DFT results

We ran BLYP on MnFe3Co4Ni8 [Pmm2] and found that its D(E) averaged from about 0.4 eV below to about 0.4 eV above E_F is 0.913 states/eV per atom, its spin polarization near E_F is -28.11 % and its largest single-site spin moment (m_max) is 3.002 Bohr magnetons.

When Pb(Ba) in orthorhombic BZO [Imma] (site fraction 1/8) is calculated with DFT-HSE06, the calculated largest spacing between adjacent energy levels near the Fermi level is 4.814 eV and the calculated gap between the highest occupied and lowest unoccupied levels is 4.814 eV. In the lab, undoped BaZrO3 (Pm-3m) shows a band gap of 4.97 eV (powder, 295 K, diffuse reflectance).

When Sr4As2ClBr [P2/m] is calculated with v2-sregTM, the calculated bandgap energy is 1.47 eV.

When orthorhombic AuPtBaAs2 [Cmme] is calculated with DFT-PBEsol, the D(E) averaged from about 0.4 eV below to about 0.4 eV above E_F is 0.294 states/eV per atom.